Computed values

Q: What does HSE06 hybrid DFT give for Mg2TiNbO6 (R3)?
A: The volume is 10.7 Å³/atom.

Q: What does PET-OMat-S (machine-learned potential) give for Pb2CdS2Se (P-3m1) (at 3 GPa)?
A: The volume is 24.5 Å³/atom.

Q: What does HISS+SOC give for HfTiGe4 (Amm2)?
A: The volume is 16.6 Å³/atom.

Task: estimate the MACE-MPA-0 (machine-learned potential) result for MnNi5 (P4/mmm) (remark: not the ground state).
Answer: volume 11.2 Å³/atom

Task: estimate the r2SCAN meta-GGA result for Li2ThSnSe4 (P2/m) (-2% (001) biaxial strain).
Answer: volume 24.4 Å³/atom

Task: estimate the rVV10 result for GeSe2 (I-42d) (+3% biaxial strain in the (110) plane) (remark: doubtful: it relaxed to a cell whose proportions differ from the given one's by over 8%).
Answer: volume 28.8 Å³/atom

Q: What does DFT (PBEsol) give for BaCd2Pb3S6 (C2/m)?
A: The volume is 24.6 Å³/atom.

Q: What does HSE06 hybrid DFT give for GeTiO4 (C2221)?
A: The volume is 21.3 Å³/atom.

Task: estimate the PET-MAD-S 1.6+D3(BJ) (machine-learned potential) result for CsRbAuBr (F-43m).
Answer: volume 36.6 Å³/atom

Q: What does r2SCAN meta-GGA give for InGa2AlSb4 (P3m1)?
A: The volume is 30.5 Å³/atom.

Q: What does DFT (PBEsol) give for InMnP (P4/nmm)?
A: The volume is 15.4 Å³/atom.

Q: What does vdW-DF-C09 give for LaAgOSe (P4/nmm)?
A: The volume is 19.4 Å³/atom.

Task: estimate the r2SCAN+SOC result for Sc2Te (I4/mmm) (+1.5% (001) biaxial strain).
Answer: volume 23.1 Å³/atom

Task: estimate the PET-OMAD-S (machine-learned potential) result for V4Mo (R-3m) (at p = 12 GPa).
Answer: volume 12.6 Å³/atom

Task: estimate the PBEsol+D3(BJ) result for NaRbBi2Se4 (C2).
Answer: volume 28.4 Å³/atom

Task: estimate the r2SCAN+D3(BJ)-ATM result for Sr6S5Se (C2/m) (+2.25% (001) biaxial strain).
Answer: volume 28.5 Å³/atom

Q: What does HSE06 hybrid DFT give for PdAuZn (I4mm)?
A: The volume is 15.4 Å³/atom.

Q: What does r2SCAN meta-GGA give for BiP3 (R3)?
A: The volume is 24.4 Å³/atom.

Q: What does HSE03 give for SrPt2ZnAl (I-4m2)?
A: The volume is 20.0 Å³/atom.

Task: estimate the r2SCAN meta-GGA result for Ti6ZrMoC4 (R3m).
Answer: volume 13.6 Å³/atom

Task: estimate the PET-OMat-S (machine-learned potential) result for wurtzite boron phosphide (P63mc) (under uniaxial strain of +1.6% in the [11-20] direction).
Answer: volume 11.9 Å³/atom
Measurements on unstrained BP (F-43m) find a volume of 11.77 Å³/atom (diffraction).

Task: estimate the AM05 result for LaZrCu2Sb2 (P-3m1).
Answer: volume 21.1 Å³/atom

Task: estimate the optB88-vdW result for Pt5Au (P4/mmm) (+1.2% (001) biaxial strain).
Answer: volume 16.2 Å³/atom

Q: What does rev-vdW-DF2 give for CuGa3As2Se2 (P-4m2)?
A: The volume is 22.9 Å³/atom.

Q: What does HSE06+D3 give for ZrS2 (zirconium(IV) sulfide) (P63mc) (under uniaxial strain of +1.2% in the [0001] direction)?
A: The volume is 23.8 Å³/atom.

Q: What does vdW-DF-cx give for rhombohedral ScCuO2 (under uniaxial strain of -3.6% in the [0001] direction)?
A: The volume is 12.6 Å³/atom.
In experiments on unstrained ScCuO2 (R-3m), the volume is 12.75 Å³/atom (diffraction).

Task: estimate the r2SCAN+D3(BJ)-ATM result for MgZrRu4 (F-43m) (+3% (001) biaxial strain).
Answer: volume 16.1 Å³/atom

Q: What does DFT (PBEsol) give for Na2YGaS4 (I-4) (remark: doubtful: it relaxed to a cell whose proportions differ from the given one's by over 8%)?
A: The volume is 25.4 Å³/atom.

Task: estimate the rVV10 result for InGaSe2I2 (Cm) (+0.75% biaxial strain in the (010) plane).
Answer: volume 33.9 Å³/atom

Task: estimate the HSE06 hybrid DFT result for ZrCuSi2 (P4/nmm).
Answer: volume 15.4 Å³/atom

Q: What does SevenNet-0 (machine-learned potential) give for CsRbLa2O4 (P-6m2) (+1.5% (0001) biaxial strain)?
A: The volume is 21.2 Å³/atom.

Q: What does PET-MAD-S 1.6 (machine-learned potential) give for SrMgCd5 (I-4m2)?
A: The volume is 23.6 Å³/atom.